We ran LDA on a two-dimensional crystal of PbSnI6 (biaxial in-plane strain ε = +4.8%) and found that its calculated bandgap energy is 1.06 eV.

When CaMg2Sb2 (P-3m1) (on the lattice of CaMg2Bi2) is calculated with GW (G0W0@PBE), the calculated bandgap energy is 1.56 eV.

We ran GGA-PBEsol on Ru2CoNi (#10) and found that its calculated bandgap energy is 0.00 eV.

We ran PBE0@PBE on HfSSe (#156) (-0.5% (0001) biaxial strain) and found that its calculated bandgap energy is 1.91 eV.

We ran GW (G0W0@PBE) on Mg4S3Te (P3m1) and found that its calculated bandgap energy is 2.77 eV.

When h-BN (#194) is calculated with mBJ, the calculated bandgap energy is 5.33 eV. When it is measured, the band gap is 6.08 eV (hexagonal layered, two-photon excitation spectroscopy).

We ran PBE0@PBE on Mg6S4TeSe (#143) (-3.6% (0001) biaxial strain) and found that its calculated bandgap energy is 4.18 eV.

We ran GGA-PBEsol on Pb3Si3N8 (#146) (cell parameters taken from Ge3Si3N8) and found that its calculated bandgap energy is 1.21 eV.

When Sn2GeSiO8 (#3) is calculated with HSE06@PBE, the calculated bandgap energy is 4.02 eV.

We ran PBE+D3 on tetragonal AgGaS2 (initial space group Cc) and found that its calculated bandgap energy is 0.99 eV. In the lab, it shows a band gap of 2.7 eV.

We ran HSE06@PBE on ordered Cd0.5Zn0.5S (#156) (-1% (0001) biaxial strain) and found that its calculated bandgap energy is 2.41 eV.

When SnSi5Ge6 (#156) is calculated with WC, the calculated bandgap energy is 0.00 eV.

When B2NAs (#160) is calculated with LDA, the calculated bandgap energy is 0.00 eV.

When trigonal Ge2Bi2Te5 is calculated with GW (G0W0@PBE), the calculated bandgap energy is 0.86 eV.

We ran HSE06@PBE on MgZnSn2O6 (#146) (-1.2% (0001) biaxial strain) and found that its calculated bandgap energy is 3.89 eV.

When AlTaO2Se2 (#65) is calculated with GGA-PBEsol, the calculated bandgap energy is 0.00 eV.

We ran HSE06 on c-Si and found that its calculated bandgap energy is 1.17 eV. Experiment gives Si (Fd-3m) a band gap of 1.1 eV (crystalline).

We ran LDA on SbTaBi2Br2 (#187) (cell parameters taken from SbTaBi2Cl2) and found that its calculated bandgap energy is 0.00 eV.

We ran GFN1-xTB (tight binding) on Zr3PtS8 (#166) (biaxially strained by -3% in the (11-20) plane, cell otherwise fixed) and found that its calculated bandgap energy is 0.50 eV.

We ran GGA-PBEsol on LaLuO3 (#156) and found that its calculated bandgap energy is 4.01 eV. As measured, LaLuO3 (perovskite, Pnma) has an optical gap of 5.6 eV.

We ran HSE06@PBE on a two-dimensional crystal of Bi3SbTe6 and found that its calculated bandgap energy is 1.25 eV.

When Ga3PAs2 (#186) is calculated with PBE0@PBE, the calculated bandgap energy is 2.23 eV.

We ran HSE06@PBE on ordered ZnTe0.5Se0.5 (#115) (-1% (100) biaxial strain) and found that its calculated bandgap energy is 1.69 eV. Experimentally, unstrained ZnTe0.5Se0.5 (alloy, F-43m) has a band gap of 2.3 eV.

When ZrMoCN (P-3m1) (+3% biaxial strain in the (0001) plane) is calculated with GGA-PBEsol, the calculated bandgap energy is 0.00 eV.

We ran GGA-PBEsol on ferroelectric orthorhombic HfO2 (-2% (001) biaxial strain) and found that its calculated bandgap energy is 4.35 eV. When unstrained HfO2 (phase not stated) is measured, the band gap is 5.8 eV.

When a two-dimensional crystal of Cd2PI is calculated with HSE06, the calculated bandgap energy is 1.34 eV.

We ran WC on VNbN2 (P3m1) and found that its calculated bandgap energy is 0.00 eV.

When ZnSiO3 (#72) (+2.4% [001] uniaxial strain, lateral dimensions fixed) is calculated with GGA-PBE, the calculated bandgap energy is 3.24 eV.

When Cs2CuAsBr6 (#123) (external pressure of 3 GPa) is calculated with GGA-PBEsol, the calculated bandgap energy is 0.00 eV.

When WMoN2 (Pmc21) (+3% biaxial strain in the (100) plane) is calculated with optB86b-vdW, the calculated bandgap energy is 0.00 eV.

We ran PBE+D3(BJ) on Ga2TeSe (P-6m2) (at 4 GPa) and found that its calculated bandgap energy is 0.19 eV. Measurements on GaTe0.5Se0.5 (alloy, monoclinic, C2/m) find a band gap of 1.8 eV (nanostructure, photoluminescence).

When CsKSiF6 (F-43m) is calculated with LDA, the calculated bandgap energy is 6.90 eV.